DFT results

r2SCAN meta-GGA gives Ni8PdFeMn2 [Amm2] an a of 3.553 Å, a unit-cell edge length b of 5.084 Å and a unit-cell parameter c of 15.28 Å.

DFT (PBEsol) gives a (010)-oriented surface of IrTi3 [Immm] (film thickness 4.4 Å) a surface energy of 2.17 J/m^2.

r2SCAN meta-GGA predicts that the (110) surface of MoRh [P4/mmm] (11.5 Å film) has a surface energy of 3.04 J/m^2.

DFT (PBEsol) predicts that a (11-20)-oriented surface of InZr4GeN2 [P-6m2] (film thickness 6.5 Å) has a calculated electronic band gap of 0.00 eV.

r2SCAN meta-GGA predicts that the (010) surface of Au5Sn2Sb2 [C2/m] (4.4 Å film) (remark: doubtful: the cells may differ in a second way, such as a distortion that only some of them made, so their differences needn't come from the stated change) has a surface energy of 0.31 J/m^2.

MACE-MPA-0 (machine-learned potential) predicts that V_{Hf}^0 (site 3 of 4) in ordered HfSe1.5Te0.5 [P3m1] (supercell size: 36 atoms, reference: pure elements) (remark: doubtful: it includes the strain energy of another functional's geometry) has an energy of formation of 4.57 eV.

WC gives Si_{i}^0 in InCa5Si2 [Fmmm] (periodic cell with 32 atoms) a density of states N(E) averaged over approximately EF ± 0.4 eV of 0.551 states/eV per atom.

DFT (PBEsol) gives a neutral He interstitial in KGa [Pnma] (32-atom cell) a density of states N(E) averaged over approximately EF ± 0.4 eV of 0.333 states/eV per atom.

HSE06 hybrid DFT gives a (11-20)-oriented surface of Cd4NaP3 [R-3m] (film thickness 8.6 Å) a calculated electronic band gap of 1.10 eV. When Cd4NaP3 (R-3m) is measured, the band gap is 1.0 eV (nanostructure, diffuse reflectance).

r2SCAN meta-GGA predicts that V_{S}^0 (site 4 of 8) in ordered Hg0.25Zn0.75S [R3m] (supercell size: 48 atoms, reference: pure elements) has an energy of formation of 4.16 eV.

r²SCAN+SOC predicts that Au_{Ag} (site 2 of 4) in AlAg [Fmm2] (1 of 12 replaced) has a substitution energy E_sub of -0.75 eV.

HSE06 hybrid DFT predicts that a (100)-oriented surface of AgBaSF [P4/nmm] (film thickness 4.2 Å) has a calculated direct band gap of 2.277 eV.